Q: What does DFT-HSE06 give for C12H16Cl2O2 (P2_1/c)?
A: The computed energy gap is 4.47 eV.

Q: What does DFT-HSE06 give for Pt2GeSi (Pmc2_1)?
A: The computed energy gap is 0.00 eV.

Q: What does DFT-HSE06 give for Rb2CePmS4 (P2/m) (remark: 4f levels left out)?
A: The computed energy gap is 2.87 eV.

In the lab, LiAg3Ru2O6 (C2/m) shows a band gap of 0.1 eV (powder, optical conductivity).
Q: What does DFT-HSE06 give for LiAg3Ru2O6 (C2/m)?
A: The computed energy gap is 1.19 eV.